DFT results

formula & space group & measured & functional & volume [A^3/atom] \\
\hline
In4AlAs2Sb3 & No. 160 & - & r2SCAN & 31.3 \\
NaCl-type strontium telluride & - & - & PBE & 38.0 \\
rock-salt InAs & Fm-3m & InAs (F-43m): volume = 27.79 Å³/atom (diffraction) & SCAN & 22.7 \\
BaY2FeO5 & No. 71 & - & SevenNet-0 (machine-learned potential) & 14.5 \\
B2AsP & R3m & - & GFN1-xTB (tight binding) & 12.5 \\
Pb2CGe & No. 156 & - & PET-OMat-S (machine-learned potential) & 26.0 \\
C15 ZrV2 & - & volume = 17.01 Å³/atom (diffraction) & WC & 16.0 \\
Ga4TeSeS2 & Cm & - & MACE-MPA-0 (machine-learned potential) & 25.0 \\